First-principles data

formula & symmetry & functional & atomic volume [Å³ per atom] & lab value \\
\hline
IrGa & P2$_{1}$/c, no. 14 & PET-OMat-S (machine-learned potential) & 14.6 & IrGa (Pm-3m): volume = 13.55 Å³/atom (diffraction) \\